At the MACE-MPA-0 (machine-learned potential) level, tetragonal Ba3ZrTi2O9 (P4/mmm) shows a volume per atom of 13.9 Å3/atom. According to PW91, SnSi2 (I4/mmm) has a volume per atom of 19.9 Å3/atom. Experiment gives CuSc (Pm-3m) a volume of 17.26 Å³/atom (diffraction). At the PBE level, B2 CuSc (Pm-3m) shows a volume per atom of 17.4 Å3/atom. According to PBE+D3(BJ), trigonal TiSeS (P-3m1) has a volume per atom of 19.1 Å3/atom. According to PBE, rhombohedral Mg2Cu3Ag (R-3m) has a volume per atom of 16.1 Å3/atom. At the PET-MAD-S 1.6 (machine-learned potential) level, MAX-phase Ti2AlN (-1% biaxial strain parallel to (0001)) shows a volume per atom of 13.0 Å3/atom. In the lab, unstrained NiSi (Pnma) shows a volume of 12.15 Å³/atom (diffraction). At the PBEsol level, MnP-type NiSi (Pnma) (+1.6% biaxial strain parallel to (001)) shows a volume per atom of 12.0 Å3/atom. At the r²SCAN level, trigonal CuCdAlO3 (P3m1) (pressurized to 8 GPa) shows a volume per atom of 10.1 Å3/atom. In experiments on PdHf2 (I4/mmm), the volume is 19.48 Å³/atom (diffraction). According to rev-vdW-DF2, cubic PdHf2 (Fm-3m) has a volume per atom of 21.8 Å3/atom. As measured, GaAs (F-43m) has a volume of 22.59 Å³/atom (diffraction). At the PBEsol level, 2H-GaAs shows a volume per atom of 23.0 Å3/atom. According to PBE, orthorhombic TlInSeTe (Ima2) (+2% biaxial strain parallel to (010)) has a volume per atom of 33.3 Å3/atom. In the lab, AgIn2 (I4/mcm) shows a volume of 22.17 Å³/atom (diffraction). According to LAK, AgIn2 (Fm-3m) has a volume per atom of 26.9 Å3/atom. At the PBEsol level, tetragonal ordered Sn0.5Si0.5C (P-4m2) (-1.5% biaxial strain parallel to (110)) shows a volume per atom of 12.7 Å3/atom. In the lab, unstrained FePt (P4/mmm) shows a volume of 13.70 Å³/atom (diffraction). According to SevenNet-0 (machine-learned potential), L10-ordered FePt (-1% biaxial strain parallel to (001)) has a volume per atom of 13.9 Å3/atom. According to PET-OMat-S (machine-learned potential), 2H-Si0.5Ge0.5 (-0.8% biaxial strain parallel to (0001)) has a volume per atom of 21.7 Å3/atom. In the lab, BaFI (P4/nmm) shows a volume of 28.74 Å³/atom (diffraction). At the r²SCAN level, matlockite-type BaFI (P4/nmm) shows a volume per atom of 29.4 Å3/atom. In experiments on Ga2S3 (Cc), the volume is 21.34 Å³/atom (294 K, diffraction). According to PBEsol, rhombohedral Ga2S3 (R-3c) has a volume per atom of 18.2 Å3/atom. As measured, Y2O3 (Ia-3) has a volume of 14.90 Å³/atom (295 K, diffraction). At the PBEsol level, monoclinic Y2O3 shows a volume per atom of 13.5 Å3/atom. As measured, SiO2 (C2/c) has a volume of 17.22 Å³/atom (diffraction). According to rigid-ion Morse (force field), monoclinic SiO2 (C2/c) (remark: doubtful: it relaxed to a cell whose proportions differ from the given one's by over 8%) has a volume per atom of 13.3 Å3/atom. According to PET-OMAD-S+D3(BJ) (machine-learned potential), orthorhombic Cd2SbNbAs4 (Pmm2) has a volume per atom of 26.5 Å3/atom. According to PBEsol, cubic BaCd4La (F-43m) has a volume per atom of 26.7 Å3/atom. According to rigid-ion Morse (force field), trigonal ordered Sn0.5Si0.5O2 (P-3m1) has a volume per atom of 22.3 Å3/atom. When LaAlO3 (Pm-3m) is measured, the volume is 11.11 Å³/atom (diffraction). According to SevenNet-l3i5 (machine-learned potential), LaAlO3 (P3m1) has a volume per atom of 13.8 Å3/atom. Experiment gives Ti3Al (P63/mmc) a volume of 16.72 Å³/atom (300 K, diffraction). According to r²SCAN, alpha2-Ti3Al has a volume per atom of 16.6 Å3/atom.